Simulation summary

Y₂ReC₂ (No. 62)
functional: r2SCAN
shear modulus: 77.5 GPa
tensile modulus: 193 GPa

orthorhombic PdSi
functional: r2SCAN
shear modulus: 67 GPa
tensile modulus: 176 GPa

Ti₂CN (No. 123)
functional: r2SCAN
shear modulus: 214 GPa
tensile modulus: 513 GPa
lab value: Ti2CN (alloy, Fm-3m): Young's modulus 430 GPa (sound velocity)

Gd₂CCl (No. 194)
functional: r2SCAN
shear modulus: 47 GPa
tensile modulus: 118 GPa